DFT results

Crystal, Symmetry, System, experiment, Functional, Remark, Result
Nb6SiSb, F4132, -, -, r²SCAN, -, bulk modulus 182 GPa
Ga2S3, Imm2, "bands: hse06, direction: fastest, kelvin: 600, field: 100, length: 50", -, ensemble Monte Carlo (on r²SCAN's valleys corrected by HSE06), -, peak electron drift velocity at 600 K 0.97 10⁷ cm/s; field strength at which the electron drift velocity rises to 90% of its maximum (T = 600 K) 73 kV/cm; (v_peak − v_d(2E_peak))/v_peak for electrons at 600 K 15 %; electron drift velocity at 100 kV/cm and 600 K 0.97 10⁷ cm/s; average electron energy at 100 kV/cm and 600 K 0.252 eV; electron ⟨v⟩ over the first 50 nm travelled at F = 100 kV/cm and T = 600 K 1.10 10⁷ cm/s
HgAg2Br4, Cmmm, -, -, r²SCAN+rVV10, -, enthalpy of formation -0.5 eV per atom
CsInO, Fmmm, -, -, r²SCAN, -, ρ_calc 4.81 g/cm³; E_hull (compound itself excluded from the hull) 51 meV atom⁻¹; atomisation energy per atom 3.19 eV per atom; N(E_F) 0.08 per eV per atom
TiOF, Pmn21, -, -, r²SCAN, the magnetic order is undecided, largest site-resolved magnetic moment 0.67 μB; magnetic polarization J 0.34 T; energetic preference for ferromagnetism over the lowest-lying alternative ordering 1 meV per magnetic atom
Sr3NiO4, Cmcm, -, -, r²SCAN+rVV10, -, G-modulus 36 GPa; Young modulus 96 GPa
TiZrO4, I41/amd, -, "TiZrO4 (alloy, Pbcn): formation enthalpy -2024 kJ/mol (298.15 K, oxide-melt solution calorimetry)", r²SCAN+U, -, enthalpy of formation -3.5 eV per atom
SrAg4Au, P-6m2, (10-10) surface, -, r²SCAN, -, surface formation energy 0.8 J/m²
TiB4, Immm, -, -, r²SCAN, -, enthalpy of formation -0.3 eV per atom
Si3C, P-4m2, -, -, r²SCAN+rVV10, -, G-modulus 94 GPa; Young modulus 228 GPa
Mg2Hg, P6222, (11-21) surface, -, r²SCAN, -, surface formation energy 0.6 J/m²
Bi4CoMn7Sb4, P-1, -, -, r²SCAN, -, enthalpy of formation -0.1 eV per atom
Ge4SbTe4, P3m1, -, -, r²SCAN+rVV10, -, enthalpy of formation 0.0 eV per atom
Mg2CuAgSb2, I-4c2, -, -, r²SCAN, -, G-modulus 30 GPa; Young modulus 78 GPa
MgCa2H6, P-3m1, -, -, HSE06+D3, -, calculated minimum vertical gap between the valence and conduction bands 3.40 eV; ρ_calc 1.82 g/cm³
La3Lu5Pd4, P4/mmm, (110) surface, -, r²SCAN, -, work function 3.1 eV
Hf5Ge3N, P63/mcm, -, -, r²SCAN, -, V/N 17 Å³ per atom
SrAl12O19, P63mc, -, -, r²SCAN, -, bulk modulus 206 GPa
Hf2CI2, P-3m1, -, -, r²SCAN, -, ρ_calc 8.94 g/cm³; E_hull (compound itself excluded from the hull) 84 meV atom⁻¹; atomisation energy per atom 5.52 eV per atom; N(E_F) 0.13 per eV per atom
FeO, I-4m2, -, "FeO (R-3m): volume 10.05 Å³/atom (10 K, diffraction)", r²SCAN+U, -, V/N 12 Å³ per atom
SnHfPb2O6, R3, -, -, r²SCAN+rVV10, -, ρ_calc 8.16 g/cm³; E_hull (compound itself excluded from the hull) 83 meV atom⁻¹; atomisation energy per atom 5.53 eV per atom
Y2Sc4SiS5, C2/m, -, -, GGA-PBEsol, -, magnetic moment per atom 0.0 μ_B/atom
PdBa4Sb2, I-42d, (100) surface, -, r²SCAN, -, surface formation energy 0.5 J/m²
Y3CaTe4, Pm-3m, -, -, r²SCAN+rVV10, -, smallest principal plasma frequency ħω_p 5.01 eV; intermediate-to-maximum principal plasma frequency ratio 1; fraction of incident solar radiation absorbed by a flat surface 49 %; daylight transmittance at a film thickness of 200 nm 12 %; negative of the ratio of the real to the imaginary part of the permittivity at 555 nm 0.00; reflectance at 555 nm 6 %
BaAs2O6, P-31m, temperature: 300, -, "Boltzmann equation in PET-MAD, on a structure that the potential relaxed and DFT didn't", -, "κ_C/(κ_P + κ_C) at 300 K (phonon BTE, ML potential) 2.96 %; Γ_4ph/Γ_total of heat-carrying modes (300 K, BTE, ML potential) 5.7 %; MLIP-BTE mean free path Λ_50 at 50% thermal conductivity accumulation at 300 K 21.1 nm; MLIP lattice thermal conductivity in the a direction at 300 K from the phonon BTE 13.44 W m⁻¹ K⁻¹; lattice contribution to the thermal conductivity along b at 300 K (Boltzmann transport, ML interatomic potential) 13.44 W m⁻¹ K⁻¹; c-axis κ_lat at 300 K from Boltzmann transport with a machine-learned force field 5.21 W m⁻¹ K⁻¹"
RhSbTe, P213, temperature: 300, -, Boltzmann equation in r²SCAN, -, "average lattice thermal conductivity at 300 K from the Boltzmann transport equation with r2SCAN 16.40 W m⁻¹ K⁻¹; lowest directional κ_L at 300 K (r2SCAN, phonon BTE) 16.40 W m⁻¹ K⁻¹; ratio of maximum to minimum directional lattice thermal conductivity at 300 K from the Boltzmann transport equation with the r2SCAN functional 1.00; mean fractional phonon linewidth at T = 300 K from r²SCAN Boltzmann transport calculations 0.24 %; fraction of the phonon thermal conductivity carried by interband tunneling at 300 K (r2SCAN BTE) 1.00 %"
BiScO4, Cmmm, "bands: hse06, direction: fastest, kelvin: 300, field: 300, length: 50", -, ensemble Monte Carlo (on r²SCAN's valleys corrected by HSE06), -, maximum of the electron velocity–field curve 2.39 10⁷ cm/s; electric field to reach 90% of the maximum electron drift velocity 200 kV/cm; relative decrease in electron velocity between the peak-velocity field and twice that field 12 %; electron drift velocity at 300 kV/cm 2.39 10⁷ cm/s; mean electron energy ⟨E⟩ (F = 300 kV/cm) 0.282 eV; transient electron drift velocity averaged over the initial 50 nm at 300 kV/cm 2.44 10⁷ cm/s
Rb4NaEr2(SeO3)F9, R3m, -, -, r²SCAN+rVV10, -, V/N 16 Å³ per atom
ZnGe7As2, I-4m2, -, -, r²SCAN, -, V/N 23 Å³ per atom
LaCaSe2, P4/mmm, spin-orbit: if heavy, -, "phonons alone in r²SCAN, at 300 K", -, intrinsic (phonon-limited) resistivity ρ at 300 K 18.91 μΩ cm; conduction-electron mean free path at 300 K calculated with r2SCAN plus any correction for spin-orbit interaction 11.3 nm
SnLa2S5, Pbam, -, -, "an independent-particle absorption spectrum (r²SCAN+rVV10, shifted to HSE06's gap)", -, calculated absorption onset offset E_onset − E_g 0.18 eV; refractive-index anisotropy at 589 nm 0.106; real refractive index (589 nm) 3.04
Ni2CaSrH6, Fm-3m, -, -, r²SCAN, -, ρ_calc 4.55 g/cm³; E_hull (compound itself excluded from the hull) 23 meV atom⁻¹; atomisation energy per atom 3.19 eV per atom; N(E_F) 0.19 per eV per atom